1. Hf3TiSb2As2 [P3m1]: DFT (r2SCAN) E$_{f}$ -0.9 eV/atom
2. Co2Pt [I41/amd]: DFT (r2SCAN) E$_{f}$ -0.1 eV/atom
3. Cr1 Cs2 O12 Te3 [R-3m]: DFT (r2SCAN) E$_{f}$ -1.5 eV/atom
4. Co1 Sc1 Ti1 [P4/nmm]: DFT (r2SCAN) E$_{f}$ -0.1 eV/atom
5. As1 P2 [C2/m]: r2SCAN+rVV10 E$_{f}$ 0.1 eV/atom
6. CaLaCo4Ge4 [P4/mmm]: DFT (r2SCAN) E$_{f}$ -0.5 eV/atom
7. ScHf2Ge2 [P4/mbm]: DFT (r2SCAN) E$_{f}$ -0.7 eV/atom
8. CaPo [Fm-3m]: r2SCAN+rVV10 E$_{f}$ -1.6 eV/atom
9. Cu2 Eu1 F2 S2 Sr1 [P4mm]: DFT (r2SCAN) E$_{f}$ -2.3 eV/atom
10. Mg6 Mn1 Ni1 O8 [P4/mmm]: r2SCAN+U E$_{f}$ -2.7 eV/atom
11. rock-salt MnTe: r2SCAN+rVV10 E$_{f}$ -0.5 eV/atom [measured: MnTe (P63/mmc): formation enthalpy = -111.3 kJ/mol (powder, 298 K, calorimetry)]
12. Ag2 Cl8 Cs3 Sc1 [P-3m1]: r2SCAN+rVV10 E$_{f}$ -1.9 eV/atom
13. Br6 In1 Na1 Np1 [P-31c]: r2SCAN+rVV10 E$_{f}$ -1.5 eV/atom
14. BaV10O17 [C2/c]: r2SCAN+U E$_{f}$ -2.6 eV/atom
15. Ba1 Br6 Cd1 Mg1 [P-31c]: r2SCAN+rVV10 E$_{f}$ -1.7 eV/atom
16. In1 Mg14 Sn1 [P4/mmm]: DFT (r2SCAN) E$_{f}$ 0.0 eV/atom